First-principles data

Q: What does DFT-PBEsol give for TiGeSi in Fdd2, No. 43?
A: The formation energy is -0.6 eV per atom.

Task: estimate the PET-MAD-S 1.6 (machine-learned potential) result for rock-salt BaTe in Fm-3m (-0.75% uniaxial strain along [001]).
Answer: mean lattice thermal conductivity at 300 K 8.126 W/(m K), lattice thermal conductivity across the c axis at 300 K 7.816 W/(m K), lattice thermal conductivity along the c axis at 300 K 8.745 W/(m K) and mean lattice thermal conductivity at 300 K with a single isotope of each element 8.345 W/(m K)

Q: What does DFT-PBE give for antiperovskite Ca₃NSb (+3.6% strain along [001], no Poisson relaxation)?
A: The energy relative to the unstrained cell is 10.25 meV/atom and the uniaxial stress, positive in tension is 3.776 GPa.

Q: What does DFT-r2SCAN give for SrTl in Pm-3m?
A: The density of states within about 0.2 eV of the Fermi level is 0.523 states/eV per atom and the mean Fermi velocity is 8.712 10⁵ m/s.

Q: What does PET-OMAD-S (machine-learned potential) give for MgTe in Cmc2₁, No. 36?
A: The volume is 33 Å³ per atom.
As measured, MgTe (P63mc) has a volume of 33.00 Å³/atom (diffraction).

Q: What does r2SCAN+D4 give for Be₂SeS in P4̄m2, No. 115?
A: The calculated band gap is 2.9 eV.

Task: estimate the DFT-PBEsol result for IrAu in Pm3̄m, No. 221.
Answer: density 20.87 g/cm³, mean distance to the nearest neighbour 2.719 Å, lattice constant a 3.140 Å and mean distance from the Au site to its 8 nearest neighbours 2.719 Å

Q: What does PET-OMAD-S (machine-learned potential) give for TaNbC2 in P4/mmm (remark: without LO-TO splitting)?
A: The highest zone-center phonon is 606 cm⁻¹.